First-principles data

According to optB86b-vdW, ordered Sc<sub>0.5</sub>Ga<sub>0.5</sub>N (space group No. 166) (under uniaxial strain of +1.6% in the [11-20] direction) has a V/N of 10.5 Å^3/atom.

At the r²SCAN level, HfSr<sub>2</sub>S<sub>4</sub> (space group No. 55) (under uniaxial strain of +1% in the [010] direction) shows a V/N of 25.1 Å^3/atom.

According to r2SCAN+rVV10, TaWSe2Te2 (space group P3m1) (+1% biaxial strain in the (0001) plane, other dimensions held) has a mean density of states in a window of roughly ±0.2 eV centred on E<sub>F</sub> of 0.479 states/eV per atom, an E<sub>strain</sub> of 2.776 meV per atom and a mean in-plane normal stress in the tension-positive convention of 1.825 GPa.

At the r²SCAN level, GaMn<sub>2</sub>Ti (space group No. 225) (+1.2% (001) biaxial strain) (remark: doubtful) shows a total magnetic moment per atom of 1.22 μB per atom.

According to PBEsol, Al<sub>6</sub>InN<sub>7</sub> (space group No. 160) (under uniaxial strain of +1% in the [0001] direction) (remark: without LO-TO splitting) has a top zone-centre optical mode of 846 cm-1.

At the HSE06 level, hexagonal Al<sub>4</sub>SiC<sub>4</sub> (+0.75% (0001) biaxial strain) shows a lattice parameter along the a axis of 3.295 Å, a c-axis lattice parameter of 21.62 Å, a crystal density of 3.006 g/cm3, a mean distance to the closest neighbouring atom of 1.939 Å, a minimum distance from C to its nearest neighbors of 1.858 Å and a longest C bond length in the first coordination shell of 2.155 Å. In experiments on unstrained Al4SiC4 (hexagonal, P63mc), the density is 3.03 g/cm³. In experiments on unstrained Al4SiC4 (hexagonal wurtzite-type Al4SiC4, P63mc), a = 3.281, c = 21.704 Å (single crystal, XRD and TEM).

According to PET-MAD-S 1.6 (machine-learned potential), AgKSbCl<sub>6</sub> (space group No. 5) has a V/N of 30.4 Å^3/atom.

According to LDA, CuIrTa (space group No. 63) has a calculated E<sub>g</sub> of 0.00 eV.

According to r²SCAN, Li<sub>2</sub>KCsS<sub>2</sub> (space group No. 99) has a heat of formation of -1.41 eV per atom.

At the AM05 level, CdTiMg<sub>2</sub> (space group No. 123) (remark: not the ground state; doubtful) shows a heat of formation of 0.05 eV per atom.

According to G0W0+BSE, GaPbIO6 (space group P312) has an E<sub>b</sub> (lowest direct exciton) of 0.533 eV, a first bright exciton energy E<sub>X</sub> of 3.902 eV and a refractive index n at 589 nm with electron-hole interaction of 2.062.

At the OFR2 level, TiAuAl (space group F-43m) shows a V/N of 18.3 Å^3/atom.